{"compound": "InGa2Al3As6", "space_group": "Cm", "method": "HSE06@PBE", "calculated band gap [eV]": 1.56}
{"compound": "MnCoS2", "space_group": "P-3m1", "method": "DFT (PBE)", "density of states within about 0.4 eV of the Fermi energy [states/eV per atom]": 0.626, "spin polarisation near the Fermi level [%]": 7.11, "maximum site-projected spin moment [Bohr magnetons]": 2.448}
{"compound": "AgO4I(100)", "space_group": "I-42m", "system": "slab thickness = 13.0 Å", "method": "RPBE", "EA [eV]": 6.12}
{"compound": "C54 titanium disilicide", "method": "DFT-LDA", "density of states within about 0.2 eV of the Fermi energy [states/eV per atom]": 0.379}
{"compound": "tungsten disulfide (WS2)", "space_group": "P6_3/mmc", "system": "nanosheet, 4 layers thick", "method": "DFT-LDA", "calculated band gap [eV]": 0.99, "experimental value": "WS2 (single layer 1H, P63/mmc): band gap 2.4 eV (monolayer, film)"}
{"compound": "HfTiGeSi3(100)", "space_group": "C2", "system": "slab thickness = 8.7 Å", "method": "DFT-LDA", "work function [eV]": 4.17}
{"compound": "TiVO4(100)", "space_group": "Cmmm", "system": "slab thickness = 9.7 Å", "method": "PET-OMat-S (machine-learned potential)", "E_surf [J/m²]": 0.71}
{"compound": "CoPdNi", "space_group": "I4mm", "method": "MACE-MPA-0 (machine-learned potential)", "remark": "without LO-TO splitting", "highest phonon wavenumber at q = 0 (without LO–TO splitting) [cm⁻¹]": 232}
{"compound": "ZnSiBi2", "space_group": "R3m", "method": "PBE+D4", "remark": "doubtful: it includes the strain energy of another functional's geometry", "formation energy from the elements [eV per atom]": 0.33}
{"compound": "anhydrite II (calcium sulfate)", "system": "(001) surface, slab thickness = 3.5 Å", "method": "r²SCAN+D3(BJ)", "VBM depth below vacuum [eV]": 7.16}
{"compound": "luzonite-type In3GaAs4", "space_group": "P-43m", "method": "DFT (PBEsol)", "a-axis length [Å]": 5.982, "mass density [g/cm3]": 5.536, "mean distance to the closest neighbouring atom [Å]": 2.543, "mean separation ⟨d⟩ between indium and its 4 closest neighbors [Å]": 2.624}
{"compound": "GeSi5N8", "space_group": "I-4", "system": "neutral vacant silicon site (Vac_Si) (site 2 of 2), supercell of 28 atoms", "method": "HSE06 hybrid DFT", "calculated largest gap near EF [eV]": 2.301, "calculated HOMO-LUMO energy gap ΔEHL [eV]": 1.405, "total spin magnetic moment of the cell [Bohr magnetons]": 4, "maximum site-projected spin moment [Bohr magnetons]": 0.518}
{"compound": "indium monotelluride (InTe)", "space_group": "P6_3/mmc", "system": "(10-10) surface, slab thickness = 3.7 Å", "method": "DFT (PBE)", "remark": "doubtful", "density of states within about 0.2 eV of the Fermi energy [states/eV per atom]": 0.377}
{"compound": "Al4P2AsSb(11-20)", "space_group": "R3m", "system": "slab thickness = 8.1 Å", "method": "DFT-LDA", "VBM depth below vacuum [eV]": 5.36}
{"compound": "Y2Ni2SiTe", "space_group": "R3m", "system": "lanthanum-for-yttrium substitution (La_Y) (site 1 of 2), 1 of 8 replaced", "method": "DFT-LDA", "calculated largest gap near EF [eV]": 0.357, "calculated HOMO-LUMO energy gap ΔEHL [eV]": 0.357}
{"compound": "B3Al2As5", "space_group": "C2", "system": "germanium-for-boron substitution (Ge_B) (site 2 of 2), 11.1% Ge-doped", "method": "SCAN", "calculated largest gap near EF [eV]": 1.094, "calculated HOMO-LUMO energy gap ΔEHL [eV]": 0.000}